First-principles data

ZnAl2O(BO3)2 (#155) was studied in r2SCAN+rVV10, where its calculated electronic band gap equals 4.74 eV.
La2Ru2Pb (#65) (spin-unpolarized) was studied in r2SCAN, where its calculated electronic band gap equals 0.00 eV.
Na3MgSbS (P4/nmm) was studied in r2SCAN+rVV10, where its calculated electronic band gap equals 1.57 eV.
Li2SnTe3 (C2/m) was studied in HSE06, where its calculated electronic band gap equals 0.15 eV.
Rb3MoHO4 (I4/mcm) was studied in HSE06, where its calculated electronic band gap equals 2.96 eV.
Within DD-r2SCANH with spin-orbit coupling, cubic perovskite strontium lithium hydride is found to have a calculated electronic band gap of 3.74 eV.
copper aluminum ditelluride (#26) was studied in HSE06, where its calculated electronic band gap equals 1.71 eV. When CuAlTe2 (I-42d) is measured, the band gap is 2.06 eV.
Within HSE06, K3BiSe3 (#198) is found to have a calculated electronic band gap of 2.86 eV.
Within HSE06, K2HfO3 (#62) is found to have a calculated electronic band gap of 5.13 eV.
cadmium bromide (#164) was studied in r2SCAN+rVV10, where its calculated electronic band gap equals 3.45 eV. When CdBr2 (R-3m) is measured, the band gap is 4.5 eV.
Within TASK, Ruddlesden-Popper SrLa2Al2O7 (#139) is found to have a calculated electronic band gap of 4.20 eV.
LiCuTe (P4/nmm) was studied in DD-r2SCANH with spin-orbit coupling, where its calculated electronic band gap equals 1.97 eV.
SnGeS2 (#11) was studied in HSE06, where its calculated electronic band gap equals 1.13 eV.
Within r2SCAN, Ba12Ni7 (#166) is found to have a calculated electronic band gap of 0.00 eV.
Within r2SCAN+rVV10, Lu2MgOs (Fm-3m) is found to have a calculated electronic band gap of 0.00 eV.
Within an optimally tuned hybrid with spin-orbit coupling, HfSnO4 (#65) is found to have a calculated electronic band gap of 4.93 eV.